Simulation summary

According to revTPSS, C15 MgZn2 (space group Fd-3m) (started as R32) (remark: doubtful: it includes the strain energy of another functional's geometry) has a relative energy E_rel (reference: P63/mmc structure) of -0.08 meV/atom.
According to PBEsol+D3(BJ), Ge3Si3N8 (space group Cc) (+3% biaxial strain in the (001) plane) has a theoretical band gap of 2.48 eV.
At the LDA level, alpha-MoSi2 (space group I4/mmm) shows a N(E) within ~0.2 eV of E_F of 0.084 states/eV per atom.
According to HSE06@PBE, Cd4ZnSeS4 (space group Cm) (ε_[010] = +2.4%, uniaxial) has a theoretical minimum vertical band gap of 2.014 eV.
According to PET-OMat-S (machine-learned potential), YMn3Hf3Ge6 (space group P6mm) has an elastic stiffness constant C44 of 66.73 GPa, a polycrystalline Poisson's ratio ν (Hill average) of 0.267, a longitudinal acoustic velocity (polycrystalline average) of 4.466 km s⁻¹, a v_t (polycrystal) of 2.518 km s⁻¹ and a θ_D from elastic constants of 319.2 K.
According to PBEsol, anatase-type stannic oxide (uniaxially strained by -3% along [110], zero transverse strain) has a lowest optical-branch frequency at the BZ center (negative for an imaginary mode) of 141.8 cm-1, an average high-frequency dielectric constant of 4.043 and a polarization-averaged long-wavelength refractive index of 2.011. Experiment gives unstrained SnO2 (P42/mnm) an electronic permittivity of 4.1 (approximate value). Experiment gives unstrained SnO2 (rutile, P42/mnm) a refractive index of 2 (approximate).
According to PBE, SrAl2Si2 (space group P-3m1) (-3% isotropic strain within the (0001) plane) has a lattice constant a of 4.081 angstrom, a c-axis lattice parameter of 7.553 angstrom, a ρ_calc of 3.015 g/cm3, a mean distance to the closest neighbouring atom of 2.615 angstrom, a minimum distance from Sr to its nearest neighbors of 3.147 angstrom and a longest Sr–X distance (X = first-shell neighbor) of 3.147 angstrom. As measured, unstrained SrAl2Si2 (trigonal CaAl2Si2-type, P-3m1) has a = 4.19, c = 7.429 Å (powder XRD).
At the PBEsol level, InGa2P2As (space group Imm2) (-2.4% uniaxial strain along [100]) shows a lattice constant a of 3.884 angstrom, a lattice parameter b of 3.999 angstrom, a c-axis lattice parameter of 17.24 angstrom, a ρ_calc of 4.851 g/cm3, a mean distance to the closest neighbouring atom of 2.402 angstrom and a minimum distance from Ga to its nearest neighbors of 2.359 angstrom.
According to SevenNet-l3i5 (machine-learned potential), Re2AlB2 (space group Cmmm) has a lowest optical-branch frequency at the BZ center (negative for an imaginary mode) of 70.29 cm-1.
According to PBE+D3(BJ), TiVI6 (space group P-31m) (ε_[0001] = -0.5%, uniaxial) has an atomic volume of 33.9 Å³ per atom.
At the PBEsol level, YAlB2N4 (space group R3m) shows an atomic volume of 9.5 Å³ per atom.
At the r²SCAN+rVV10 level, InSbTe3 (space group C2/m) (remark: doubtful: it includes the strain energy of another functional's geometry) shows a heat of formation of -0.25 eV/atom.
At the MACE-MPA-0 (machine-learned potential) level, Cd4Hg2SeTe5 (space group P3m1) (+1.2% isotropic strain within the (0001) plane) shows an atomic volume of 36.3 Å³ per atom.
At the rev-vdW-DF2 level, Ge2SbGaTe5 (space group P3m1) (-1.5% isotropic strain within the (0001) plane) shows an atomic volume of 27.9 Å³ per atom.
According to PBEsol, Li2CoGeO4 (space group P2/m) (ε_[010] = -1%, uniaxial) has an atomic volume of 8.8 Å³ per atom.
At the PET-OMat-S (machine-learned potential) level, TiCoAl2 (space group Pmn2_1) shows a Voigt–Reuss–Hill shear modulus of 42.59 GPa and an aggregate Young's modulus Y (VRH) of 114.9 GPa.
According to PBE, Ba2FeTaO6 (space group P4/mmm) (+3% biaxial strain in the (001) plane, other dimensions held) (remark: not the ground state) has a N(E) within ~0.2 eV of E_F of 0.222 states/eV per atom, a spin polarization near E_F of -61.42 %, a largest single-site spin moment (m_max) of 3.706 μB and a mean in-plane stress σ_∥ (positive = tensile) of 9.384 GPa.
According to PET-MAD-S 1.6 (machine-learned potential), NbW6 (space group Fmmm) (uniaxially strained by -3% along [100], zero transverse strain) has a strain energy E_s of 17.74 meV/atom and a uniaxial stress (+ tensile, − compressive) of -11.98 GPa.
At the HSE06@PBE level, HfZr3O8 (space group P-4m2) shows a theoretical band gap of 6.14 eV.
At the PBEsol level, beta-Si3N4 (space group P63/m) (+1.6% biaxial strain in the (11-20) plane, other dimensions held) shows a strain energy E_s of 9.441 meV/atom and a mean in-plane stress σ_∥ (positive = tensile) of 8.775 GPa.
At the PBE level, RbYV2O6 (space group P4/mmm) shows an atomic volume of 11.4 Å³ per atom.
According to HSE06, PbSiS3 (space group R3c) (ε_[0001] = +2%, uniaxial) has a theoretical band gap of 2.17 eV.
According to rev-vdW-DF2, Nb4MoCN4 (space group R3m) (at 7.5 GPa) has a N(E) within ~0.2 eV of E_F of 0.426 states/eV per atom.
At the PET-OMat-S (machine-learned potential) level, W3Cr3Ga2 (space group Pmm2) shows an atomic volume of 14.1 Å³ per atom.
According to PW91, MgTiO3 (space group C2/c) (remark: doubtful) has a CBM effective mass of 4.61 m_0.
At the LDA level, CoCuIn (space group P3m1) (-1% biaxial strain in the (0001) plane) shows a lattice constant a of 4.152 angstrom, a c-axis lattice parameter of 5.242 angstrom, a ρ_calc of 10.07 g/cm3, a mean distance to the closest neighbouring atom of 2.530 angstrom, a minimum distance from Co to its nearest neighbors of 2.526 angstrom and a longest Co–X distance (X = first-shell neighbor) of 3.012 angstrom.
At the r2SCAN level, Pb3S2Se (space group I4/mmm) (ε_[001] = +1%, uniaxial) shows a mean transverse strain ε_trans of -0.106 %.
According to PET-MAD-S 1.6 (machine-learned potential), Y2Al3N5 (space group Immm) has a heat of formation of -1.35 eV/atom.
According to PET-OMAD-S (machine-learned potential), GeSi2 (space group P-3m1) has an elastic stiffness constant C44 of 41.68 GPa.
At the PBE0@PBE level, Al2PAs (space group P3m1) (on the lattice of Ga2PAs) shows a theoretical minimum vertical band gap of 3.444 eV.
At the PBE level, Y2SSe2 (space group P-6m2) shows a lattice constant a of 4.376 angstrom, a c-axis lattice parameter of 9.061 angstrom, a ρ_calc of 4.064 g/cm3 and a mean distance to the closest neighbouring atom of 2.775 angstrom.
According to HSE06@PBE, CdHgZn2S4 (space group P3m1) has a theoretical band gap of 1.62 eV.